Computed values

Sr2Bi2O7 (C2/m) | DFT-r2SCAN | calculated lowest direct band-gap energy E$_{dir}$: 1.620 eV
HfSn$_{2}$TiS$_{8}$ (hafnium tin titanium sulfide) (C2/m) | r²SCANh | calculated lowest direct band-gap energy E$_{dir}$: 1.038 eV
Ca$_{2}$TiSnO$_{6}$ (calcium titanium tin oxide) (Fm-3m), on the lattice of Pb2TiSnO6 | HSEsol | calculated lowest direct band-gap energy E$_{dir}$: 4.620 eV
BaIn2O4 (R-3m), +3.6% shear strain between [1-100] and [11-20] | r²SCAN+D3(BJ) | calculated lowest direct band-gap energy E$_{dir}$: 1.660 eV; vs measured: unstrained BaIn2O4 (monoclinic, P21/c): band gap 2.8 eV (powder, diffuse reflectance)
InAlS$_{2}$ (indium aluminum sulfide) (C2/c) | DFT-r2SCAN | calculated lowest direct band-gap energy E$_{dir}$: 1.101 eV
PbAl$_{2}$HfO$_{6}$ (lead aluminum hafnium oxide) (Amm2) | WC | calculated lowest direct band-gap energy E$_{dir}$: 3.437 eV
KSbI$_{4}$ (C2/m) | GLLB-SC | calculated lowest direct band-gap energy E$_{dir}$: 2.738 eV
PbMgS$_{2}$ (lead magnesium sulfide) (I-42d) | r²SCANh | calculated lowest direct band-gap energy E$_{dir}$: 2.614 eV
C$_{10}$H$_{4}$Cl$_{2}$N$_{2}$S (P-1), at 1.5 GPa | DFT (LDA) | calculated lowest direct band-gap energy E$_{dir}$: 1.435 eV
Cd$_{2}$SnS$_{3}$ (cadmium tin sulfide) (P-3m1) | DFT-HSE06 | calculated lowest direct band-gap energy E$_{dir}$: 1.510 eV
AgCd$_{2}$AlTe$_{4}$ (silver cadmium aluminum telluride) (I-42m) | DFT-HSE06 | calculated lowest direct band-gap energy E$_{dir}$: 1.760 eV | harmonic average of the effective mass of holes over crystal directions: 0.350 mₑ
Sn$_{2}$Mg$_{2}$SSe$_{3}$ (P3m1) | DFT-HSE06 | calculated lowest direct band-gap energy E$_{dir}$: 1.853 eV
YScC$_{3}$N$_{6}$ (Cm) | TASK | calculated lowest direct band-gap energy E$_{dir}$: 3.289 eV
cubic Ag$_{3}$PO$_{4}$, +2.25% biaxial strain in the (001) plane | DFT-PBEsol (remark: doubtful: the gap is so narrow that the bands may be crossed or inverted) | calculated lowest direct band-gap energy E$_{dir}$: 0.145 eV
ZnSiO$_{3}$ (R-3c) | PBE0 | calculated lowest direct band-gap energy E$_{dir}$: 6.515 eV
AuAlSe2 (I-42d), on the lattice of AgAlSe2 | HSEsol | calculated lowest direct band-gap energy E$_{dir}$: 0.958 eV | harmonic average of the effective mass of holes over crystal directions: 0.287 mₑ